| Compound | Symmetry | Case | Functional | Remark | Result | measured |
|---|---|---|---|---|---|---|
| zinc- and titanium-codoped wurtzite Al0.67Sc0.33N, with 4.17% and 4.17% of cation sites occupied, respectively | - | stress-free, one quasi-random Al28Sc16Ti2Zn2N48 cell | HSE06 hybrid DFT | not checked against measurements | cell parameter a 3.280 Å; c-axis lattice parameter 4.999 Å | - |
| polar orthorhombic (Pca21) HfO2 with La on 6.25% of the cation sites and Nb on 6.25% of the cation sites | - | (001) film at 0% biaxial strain, one quasi-random Hf28La2Nb2O64 cell | DFT-LDA | not checked against measurements | cell parameter a 5.203 Å; unit-cell edge b 5.017 Å; c-axis lattice parameter 5.034 Å | - |
| o-Hf0.75Zr0.25O2 (Pca2₁, polar) with 4.69% of O sites vacant and uncompensated | - | stress-free, one quasi-random Hf24Zr8O61 cell | DFT-LDA | not checked against measurements | cell parameter a 5.185 Å; unit-cell edge b 4.984 Å; c-axis lattice parameter 4.985 Å | - |
| a (101) superlattice of rutile TiO2 and SnO2 | - | 2 and 1 cation planes in turn, stress-free, space group P21/c, the ideal rutile cell's axes | DFT-LDA | not checked against measurements; the rutile cell can't hold a distortion that may lower it | lattice parameter along the a axis 4.609 Å; cell parameter along the b axis 4.624 Å; c-axis lattice constant 3.025 Å; formula-unit volume 32.23 Å³ | - |
| polar orthorhombic (Pca21) ZrO2 with Gd on 3.12% of the cation sites and Ta on 3.12% of the cation sites | - | stress-free, one quasi-random Zr30GdTaO64 cell | DFT (PBEsol) | not checked against measurements | cell parameter a 5.262 Å; unit-cell edge b 5.058 Å; c-axis lattice parameter 5.078 Å | - |
| zinc- and vanadium-codoped wurtzite AlN, with 25% and 12.5% of cation sites occupied, respectively | - | stress-free, one quasi-random Al30Zn12V6N48 cell | HSE06 hybrid DFT | not checked against measurements | cell parameter a 3.154 Å; c-axis lattice parameter 5.051 Å | - |
| GaN (wurtzite), B content 6.25% of cation sites | - | stress-free, one quasi-random Ga45B3N48 cell | r2SCAN meta-GGA | not checked against measurements | cell parameter a 3.144 Å; c-axis lattice parameter 5.124 Å | - |
| ZnO (wurtzite), Cd content 25% of cation sites | - | (0001) film at -2% biaxial strain, one quasi-random Zn36Cd12O48 cell | r2SCAN meta-GGA | not checked against measurements | cell parameter a 3.264 Å; c-axis lattice parameter 5.442 Å | - |
| Zn-Zr co-doped h-BN-like GaN (12.5% Zn, 12.5% Zr of cation sites), constrained to be planar | - | stress-free, one quasi-random Ga36Zn6Zr6N48 cell | r2SCAN+rVV10 | not checked against measurements | cell parameter a 3.368 Å; c-axis lattice parameter 4.723 Å | - |
| magnesium- and titanium-codoped wurtzite GaN, with 8.33% and 8.33% of cation sites occupied, respectively | - | stress-free, one quasi-random Ga40Mg4Ti4N48 cell | r2SCAN meta-GGA | not checked against measurements | cell parameter a 3.211 Å; c-axis lattice parameter 5.184 Å | - |
| perovskite phase of LaYbO3 | - | stress-free, space group Pnma, pseudocubic axes a ≤ b ≤ c | DFT-LDA | this method missed its lab check | lattice parameter along the a axis 4.118 Å; cell parameter along the b axis 4.122 Å; c-axis lattice constant 4.122 Å; formula-unit volume 69.94 Å³ | - |
| rutile-phase TiO2 containing 2 Al in place of Ti and 2 Cl in place of O per 8 formula units | - | lowest arrangement found, stress-free, space group Cm, the ideal rutile cell's axes a ≤ b | DFT (PBEsol) | not checked against measurements | lattice parameter along the a axis 4.832 Å; cell parameter along the b axis 4.832 Å; c-axis lattice constant 2.947 Å; formula-unit volume 34.02 Å³; largest departure of a unit-cell angle from 90° 8.6 degrees | - |
| Ir | Fm-3m | under a constant hydrostatic pressure of 8 GPa | RPBE | - | unit-cell edge length a 3.856 Å | - |
| layered hexagonal (held flat) AlN with Er on 41.7% of the cation sites | - | stress-free, one quasi-random Al28Er20N48 cell | r2SCAN+rVV10 | not checked against measurements | cell parameter a 3.573 Å; c-axis lattice parameter 4.575 Å | - |
| GaN (wurtzite), Gd content 16.7% of cation sites | - | stress-free, one quasi-random Ga40Gd8N48 cell | DFT-LDA | not checked against measurements | cell parameter a 3.262 Å; c-axis lattice parameter 5.223 Å | - |
| B1-structure Ga0.75Sc0.25N with O at an anion-site fraction of 6.25% and charge-compensating cation vacancies at a cation-site fraction of 2.08% | - | stress-free, one quasi-random Ga35Sc12N45O3 cell | r2SCAN meta-GGA | not checked against measurements | cell parameter a 4.298 Å | - |
| perovskite CaTiO3 supercell of 8 formula units with 1 Ti vacancy and 2 O vacancies | - | lowest arrangement found, stress-free, space group P1, pseudocubic axes a ≤ b ≤ c | DFT-LDA | not checked against measurements | lattice parameter along the a axis 3.741 Å; cell parameter along the b axis 3.756 Å; c-axis lattice constant 3.800 Å; formula-unit volume 53.39 Å³; average bond angle at anions shared by neighboring octahedra 153.3 degrees; largest departure of a unit-cell angle from 90° 0.2 degrees | - |
| anatase TiO2 with 1 Ti replaced by Sn in a supercell of 8 formula units | - | (101) film at +2% biaxial strain, space group Cm, the ideal anatase cell's axes | r2SCAN+rVV10 | not checked against measurements | lattice parameter along the a axis 3.746 Å; cell parameter along the b axis 3.868 Å; c-axis lattice constant 9.841 Å; formula-unit volume 35.64 Å³; largest departure of a unit-cell angle from 90° 1.6 degrees | - |
| CsCl-type LuPd | Pm-3m | - | r2SCAN meta-GGA | - | unit-cell edge length a 3.416 Å | a = 3.415 Å (diffraction) |
| cerium-doped ZrO2 in the polar Pca2_1 phase, Ce on 6.25% of cation sites | - | (001) film at +3% biaxial strain, one quasi-random Zr30Ce2O64 cell | r2SCAN+rVV10 | not checked against measurements | cell parameter a 5.447 Å; unit-cell edge b 5.240 Å; c-axis lattice parameter 5.026 Å | - |
| zinc blende AlN with Zn on 12.5% of the cation sites and Si on 12.5% of the cation sites | - | stress-free, one quasi-random Al36Zn6Si6N48 cell | r2SCAN meta-GGA | not checked against measurements | cell parameter a 4.368 Å | - |
| Gd-substituted Al0.75Sc0.25N in the zinc blende structure, with a Gd cation site fraction of 4.17% | - | stress-free, one quasi-random Al34Sc12Gd2N48 cell | r2SCAN meta-GGA | not checked against measurements | cell parameter a 4.535 Å | - |
| zinc-blende Al0.75Sc0.25N co-doped with 4.17% Zn on the cation sublattice and 4.17% O on the anion sublattice | - | stress-free, one quasi-random Al34Sc12Zn2N46O2 cell | r2SCAN+rVV10 | not checked against measurements | cell parameter a 4.496 Å | - |
| (Zn, Hf)-codoped AlN in the rocksalt structure (12.5% and 12.5% of cation sites, respectively) | - | stress-free, one quasi-random Al36Zn6Hf6N48 cell | r2SCAN+rVV10 | not checked against measurements | cell parameter a 4.160 Å | - |
| permingeatite (Cu3SbSe4) | - | - | r2SCAN meta-GGA | - | unit-cell edge length a 5.664 Å; c-axis lattice parameter 11.289 Å | a = 5.654, c = 11.256 Å (tetragonal) |
| GaN (wurtzite), Y content 8.33% of cation sites | - | stress-free, one quasi-random Ga44Y4N48 cell | DFT-LDA | not checked against measurements | cell parameter a 3.206 Å; c-axis lattice parameter 5.173 Å | - |
| carbon-doped ZrO2 in the polar Pca2_1 phase, C on 6.25% of cation sites | - | stress-free, one quasi-random Zr30C2O64 cell | DFT (PBEsol) | not checked against measurements | cell parameter a 5.251 Å; unit-cell edge b 5.063 Å; c-axis lattice parameter 5.071 Å | - |
| TiAl3-type TaNi3 | - | - | DFT (PBEsol) | - | unit-cell edge length a 3.589 Å; c-axis lattice parameter 7.392 Å | a = 3.627, c = 7.455 Å (D022) |
| Al0.75Sc0.25N (wurtzite), Ga content 16.7% of cation sites | - | (0001) film at -2% biaxial strain, one quasi-random Al28Sc12Ga8N48 cell | DFT-LDA | not checked against measurements | cell parameter a 3.143 Å; c-axis lattice parameter 5.104 Å | - |
| Ruddlesden-Popper Ba4Hf3O10 | - | stress-free, space group I4/mmm, the ideal Ruddlesden-Popper cell's axes a ≤ b | r2SCAN+rVV10 | - | lattice parameter along the a axis 4.162 Å; cell parameter along the b axis 4.162 Å; c-axis lattice constant 30.063 Å; formula-unit volume 260.41 Å³ | - |
| LaNi2Si | R-3m | - | RPBE | - | unit-cell edge length a 4.0572 Å; c-axis lattice parameter 15.2432 Å | a = 4.026, c = 15.066 Å (SrCu2Ga type, rhombohedral, single crystal, 300 K, hexagonal setting, single-crystal XRD) |
| layered hexagonal phase of AlN with a neodymium cation fraction of 16.7%, constrained to stay flat | - | stress-free, one quasi-random Al40Nd8N48 cell | r2SCAN meta-GGA | not checked against measurements | cell parameter a 3.427 Å; c-axis lattice parameter 4.502 Å | - |